Simulation summary

SiCO4 [P1] / MACE-MPA-0 (machine-learned potential) / bulk modulus B 61 GPa
Sn₂CrTiO₈ [#71] / DFT (r2SCAN) / mean Ti–neighbor distance (6 nearest neighbors) 1.964 angstrom
K3ScCl6 [R-3], +2.4% uniaxial strain along [0001], other dimensions held / hybrid DFT (HSE06) / calculated band gap 5.82 eV
CsK2Sb [Fm-3m], -3% biaxial strain in the (001) plane / AM05 / E_strain 5.112 meV per atom / avg. in-plane stress (+ = tension) -0.679 GPa
rock-salt HfC [Fm-3m] / DFT (PBEsol) / density of states within about 0.4 eV of the Fermi energy 0.145 states/eV per atom / polycrystalline shear modulus in the Voigt-Reuss-Hill approximation 192.7 GPa / aggregate Young's modulus Y (VRH) 462.0 GPa / C11 550.5 GPa / C12 108.2 GPa / C44 175.8 GPa [lab value: shear modulus 193 GPa (B1 NaCl), Young's modulus 428 GPa (nanoindentation), C11 500 GPa, C12 114 GPa (B1 NaCl, 298 K), C44 180 GPa]
CuTi [#51] / hybrid DFT (HSE06) (remark: doubtful) / volume per atom 14.5 Å^3/atom [lab value: CuTi (P4/mmm): volume 14.08 Å³/atom (diffraction)]
W₃TaTi₂ [#156] / EAM (force field) (remark: without LO-TO splitting) / highest phonon wavenumber at q = 0 (without LO–TO splitting) 311 cm-1
Pt2AuIn [P4/mmm] / MACE-MPA-0 (machine-learned potential) (remark: without LO-TO splitting) / highest phonon wavenumber at q = 0 (without LO–TO splitting) 151 cm-1
WDyO₄ [#65] / DFT (r2SCAN) / maximum local spin moment 4.840 Bohr magnetons
TlNaSeTe [#24] / DFT (PBEsol) / formation enthalpy -0.42 eV/atom
In₄Ga₂P₃Bi₃ [#25] / MGGAC / density of states within about 0.4 eV of the Fermi energy 0.055 states/eV per atom
AgNiTi₄ [#65] / r2SCAN+rVV10 / density of states within about 0.2 eV of the Fermi energy 0.658 states/eV per atom
Mg2ZnCdSn2O8 [Imm2] / HSE06+BSE / n_BSE(589 nm) 2.026
In₃AgLa₂ [#156], at 6 gigapascals / DFT (r2SCAN) / a 4.819 angstrom / c-axis length 7.610 angstrom / crystal density 7.923 g/cc / mean nearest-neighbour distance 2.966 angstrom / min. In–1NN distance 2.820 angstrom / maximum distance from In to its first-shell neighbors 3.673 angstrom
InPO₄ [#82] / DFT (PBEsol) / static k value 5.2
Zn₅MgS₄Te₂ [#8] / DFT (r2SCAN) / crystal density 4.431 g/cc / mean nearest-neighbour distance 2.403 angstrom / a 14.89 angstrom / cell length b 4.029 angstrom / c-axis length 9.538 angstrom / cell angle beta (conventional cell) 105.9 deg
CdCN₂ [#166] / DFT (LDA) (remark: without LO-TO splitting) / highest phonon wavenumber at q = 0 (without LO–TO splitting) 2055 cm-1
Mo₄Ta [#166] / DFT (PBEsol) / density of states within about 0.2 eV of the Fermi energy 0.489 states/eV per atom
GaInLi₂Se₄ [#82] / r2SCAN+D3(BJ) / lowest zone-centre optic mode frequency (negative when imaginary) 68.34 cm-1 / mean high-frequency relative permittivity 5.371 / n_avg (long-wavelength limit, mean over directions) 2.317 / birefringence n∥ − n⊥ relative to the optic axis 0.077
SnCuS₃ [#148], uniaxial strain ε = -1.5% along [0001] / r2SCAN+D3(BJ) / density of states within about 0.2 eV of the Fermi energy 0.684 states/eV per atom
Mo₂HfSiC₄ [#156] / SevenNet-l3i5 (machine-learned potential) (remark: doubtful: it relaxed to a cell whose proportions differ from the given one's by over 8%) / C44 42.14 GPa / Poisson's ratio (Hill) 0.384 / longitudinal wave velocity of the polycrystalline aggregate 5.953 km/s / transverse elastic wave velocity in the polycrystal 2.587 km/s / elastic Debye temperature θD 369.3 K
MoPt2-type Ni₂V / MEAM (force field) (remark: doubtful: it relaxed to a cell whose proportions differ from the given one's by over 8%; without LO-TO splitting) / highest phonon wavenumber at q = 0 (without LO–TO splitting) 402 cm-1
Hf₂B₃C [#44], keeping the Y₂B₃C lattice / DFT (PBEsol) / density of states within about 0.2 eV of the Fermi energy 0.348 states/eV per atom
VTiSi₂ [#10] / WC / density of states within about 0.2 eV of the Fermi energy 0.727 states/eV per atom / mean Fermi velocity ⟨vF⟩ 3.372 10⁵ m/s